First-principles data

CaCu6O8 (Fm-3m) was studied in DFT (r2SCAN), where its vibrational free energy at 50 K equals 65 meV per atom, its vibrational free energy at 100 K equals 63 meV per atom, its vibrational free energy at 200 K equals 55 meV per atom, its vibrational free energy at 298 K equals 40 meV per atom, its vibrational free energy at 600 K equals -44 meV per atom and its vibrational free energy at 1000 K equals -210 meV per atom.
Within r2SCAN + SOC, holes in BiAg2LaO2Se2 (P4mm) (remark: The undoped crystal's own electrons and holes change the coefficient by 10 μV/K or more up to 10¹⁸ per cm³ at 600 K and up to 10²⁰ at 900 K, and the second set's often at heavier doping and lower temperature too. Those values, of which some even have their sign reversed, hang on the gap, and on giving electrons and holes the same relaxation time. r2SCAN usually makes a gap too narrow. HSE06 gives these bands a gap of 0.92 eV) is found to have a Seebeck coefficient at 900 K and a carrier concentration of 1e+18 cm⁻³ of -193 μV K⁻¹, a Seebeck coefficient at 900 K and a carrier concentration of 1e+19 cm⁻³ of 122 μV K⁻¹, a Seebeck coefficient at 900 K and a carrier concentration of 1e+20 cm⁻³ of 370 μV K⁻¹ and a Seebeck coefficient at 900 K and a carrier concentration of 1e+21 cm⁻³ of 184 μV K⁻¹.
Holes in MgHfN2 (Pnma) was studied in r2SCAN + SOC, where its peak thermoelectric power factor per relaxation time at 300 K equals 4.9 ×10¹⁰ W/(m K² s), its peak thermoelectric power factor per relaxation time at 600 K equals 14 ×10¹⁰ W/(m K² s) and its peak thermoelectric power factor per relaxation time at 900 K equals 28 ×10¹⁰ W/(m K² s).
Within DFT (r2SCAN), AlCuTeSe (I212121) (at 300 K) is found to have a lattice thermal conductivity (κl) along [100] of 4.7 W/(m·K), a b-axis lattice thermal conductivity of 4.9 W/(m·K) and a phonon thermal conductivity parallel to c of 5.0 W/(m·K).
Within DFT (r2SCAN), Pd2CuF6 (P42/mnm) is found to have a magnetic moment per atom of 0.00 μB per atom.
Within DFT (r2SCAN), D011 Al3Ni (remark: without LO-TO splitting) is found to have an ω_max(Γ) of 422 1/cm.
Within r2SCAN+U, FeLiPO4 (Cmcm) is found to have a single-axis rms displacement u_rms (Li, 0 K) of 0.089 angstrom, a single-axis rms displacement u_rms (Fe, 0 K) of 0.042 angstrom, a single-axis rms displacement u_rms (P, 0 K) of 0.039 angstrom and a single-axis rms displacement u_rms (O, 0 K) of 0.056 angstrom.
Within HSE06 + SOC, holes in ordered Hf0.75Ti0.25O2 (P-1) is found to have a Seebeck coefficient at 600 K and a carrier concentration of 1e+18 cm⁻³ of 753 μV K⁻¹, a Seebeck coefficient at 600 K and a carrier concentration of 1e+19 cm⁻³ of 555 μV K⁻¹, a Seebeck coefficient at 600 K and a carrier concentration of 1e+20 cm⁻³ of 357 μV K⁻¹ and a Seebeck coefficient at 600 K and a carrier concentration of 1e+21 cm⁻³ of 162 μV K⁻¹.
Zr4YLa3O14 (R-3m) was studied in DFT (r2SCAN) (remark: has imaginary modes; without LO-TO splitting), where its ω_max(Γ) equals 748 1/cm.
Within HSE06 + SOC, holes in Y3LaO6 (Ia-3) is found to have a Seebeck coefficient at 300 K and a carrier concentration of 1e+18 cm⁻³ of 710 μV K⁻¹, a Seebeck coefficient at 300 K and a carrier concentration of 1e+19 cm⁻³ of 512 μV K⁻¹, a Seebeck coefficient at 300 K and a carrier concentration of 1e+20 cm⁻³ of 314 μV K⁻¹ and a Seebeck coefficient at 300 K and a carrier concentration of 1e+21 cm⁻³ of 126 μV K⁻¹.
AlInSrS4 (Cmcm) was studied in r2SCAN+rVV10 (remark: without LO-TO splitting), where its ω_max(Γ) equals 463 1/cm.
Within DFT (r2SCAN), chalcopyrite ZnGeN2 is found to have a V/N of 11.3 Å³/atom. When ZnGeN2 (Pna21) is measured, the volume is 11.40 Å³/atom (diffraction).